According to DFT-PBEsol, Ge3IrLa in I4mm, No. 107 (on the lattice of LaIrSi3) has an electronic density of states near the Fermi level (within about 0.2 eV) of 0.274 states/eV per atom.
At the DFT-PBE level, CaO shows an average ε∞ of 3.782, a direction-averaged n(0) of 1.945 and a Δn (ne − no) of 0.000. When it is measured, the electronic permittivity is 3.28 (NaCl type) and the refractive index is 1.8396 (cubic, single crystal, at 589 nm, 298 K).
At the DFT-PBE level, CdO2Zn in P3m1, No. 156 (at 10 GPa) shows an average volume per atom of 13 Å^3/atom.
At the SevenNet-l3i5 (machine-learned potential) level, CoNi3Sn8 in P4/mmm, No. 123 shows an enthalpy of formation of -0.2 eV atom⁻¹.
According to DFT (r2SCAN), CuNb in R-3m, No. 166 has an average volume per atom of 15 Å^3/atom.
At the GW (G0W0 from PBE) level, wurtzite BeSe in P63mc, No. 186 (+1.5% biaxial strain in the (0001) plane) shows a computed band gap of 4.6 eV. In the lab, unstrained BeSe (F-43m) shows a band gap of 4.0 eV.
At the PBE+U level, Ba3Mn2O9Ru in Cm, No. 8 shows a largest atomic spin magnetic moment of 3.730 μB.
At the PET-OMAD-S (machine-learned potential) level, N5Sc4Y in R-3m, No. 166 shows an enthalpy of formation of -2.0 eV atom⁻¹.
At the DFT (LDA) level, orthorhombic CoP shows an electronic density of states near the Fermi level (within about 0.2 eV) of 0.516 states/eV per atom.
According to DFT-PBE, O5Ta2 in Cmmm, No. 65 (remark: doubtful: it includes the strain energy of another functional's geometry) has a relative energy E_rel (reference: I4/mmm structure) of -114.9 meV/atom.
At the DFT-PBEsol level, AuMn in C2/m, No. 12 (-1.5% biaxial strain in the (100) plane, other dimensions held) shows a net spin moment of 0.0 μ_B/atom.
At the PBE+D3(BJ) level, W4SeTe7 in Pm (+2.25% shear strain between [001] and [010]) shows an electronic density of states near the Fermi level (within about 0.4 eV) of 0.286 states/eV per atom, a ΔE vs. the undeformed cell of 1.394 meV/atom and a shear stress σs of 0.819 GPa.
According to PET-OMat-S+D3(BJ) (machine-learned potential), GeP2Si in P3m1, No. 156 (remark: without LO-TO splitting) has a maximum zone-center phonon frequency (no LO-TO splitting) of 507 cm⁻¹.
According to DFT (r2SCAN), BrNNb in Pmn21, No. 31 has an enthalpy of formation of -1.0 eV atom⁻¹.
At the DFT (LDA) level, BiCu3InNi3 in Pm, No. 6 (+1% biaxial strain in the (001) plane) shows an electronic density of states near the Fermi level (within about 0.2 eV) of 0.525 states/eV per atom, a ΔE vs. the undeformed cell of 1.596 meV/atom and an average in-plane stress (σxx + σyy)/2 (tensile > 0) of 1.948 GPa.
At the SevenNet-0 (machine-learned potential) level, Fe3CoNi2 in P4/mmm (+1% biaxial strain in the (001) plane) shows an average volume per atom of 11 Å^3/atom.
At the DFT-PBEsol level, Zn5S4Se in I-4m2 (-1.2% biaxial strain in the (001) plane) shows an average volume per atom of 20 Å^3/atom.
At the DFT (LDA) level, NaLiS2 in P63/mmc (remark: without LO-TO splitting) shows a maximum zone-center phonon frequency (no LO-TO splitting) of 403 cm⁻¹.
According to DFT-PBEsol, Al5Co2Cu2Ni in P4mm, No. 99 (+0.75% biaxial strain in the (001) plane) has a strain perpendicular to the (001) plane of -0.870 %.
According to SevenNet-l3i5 (machine-learned potential), HfO4V in I-4m2, No. 119 has an average volume per atom of 13 Å^3/atom.
At the DFT-PBEsol level, GaIn3P3Sb in Pmm2, No. 25 shows an average volume per atom of 26 Å^3/atom.
According to DFT-PBE, GeMg2O4 in P-3m1, No. 164 (+0.5% biaxial strain in the (0001) plane) has an average volume per atom of 11 Å^3/atom. In experiments on unstrained GeMg2O4 (Fd-3m), the volume is 10.01 Å³/atom (diffraction).
At the SevenNet-l3i5+D3(BJ) (machine-learned potential) level, KLaO6Sn2 in P4/mmm, No. 123 shows an average volume per atom of 14 Å^3/atom.
At the DFT-PBEsol level, Mg3O4Zn in Pmmm, No. 47 (-3% uniaxial strain along [100], other dimensions held) (remark: without LO-TO splitting) shows a maximum zone-center phonon frequency (no LO-TO splitting) of 591 cm⁻¹.
At the DFT (r2SCAN) level, L12 AlFe3 shows an average volume per atom of 12 Å^3/atom.
At the DFT-PBE level, paratellurite (O2Te) (+1.5% biaxial strain in the (100) plane) shows a computed band gap of 2.9 eV. As measured, unstrained O2Te (P41212) has an optical gap of 3.5 eV.
According to DFT-PBE, HfO8Zr3 in Amm2, No. 38 (at 10 GPa) (remark: doubtful) has a harmonic mean of the directional hole effective masses of 1.188 mₑ.
At the DFT (LDA) level, Hf3N4Ta in R-3m, No. 166 (at 1.5 GPa) shows an electronic density of states near the Fermi level (within about 0.2 eV) of 0.342 states/eV per atom.
At the DFT (LDA) level, Ge2HfO8Sn in Cmm2, No. 35 (+1.2% biaxial strain in the (010) plane) shows a harmonic mean of the directional hole effective masses of 1.666 mₑ.
At the DFT-PBE level, Hf2O8SiZr in R3m, No. 160 (remark: doubtful) shows a harmonic mean of the directional hole effective masses of 1.421 mₑ.
According to revPBE, CoNiOsSi6 in Imm2, No. 44 has an electronic density of states near the Fermi level (within about 0.2 eV) of 0.345 states/eV per atom.
According to DFT (r2SCAN), CuSbSr in P63/mmc, No. 194 (remark: doubtful: the gap is so narrow that the bands may be crossed or inverted) has a computed minimum direct energy gap of 0.758 eV.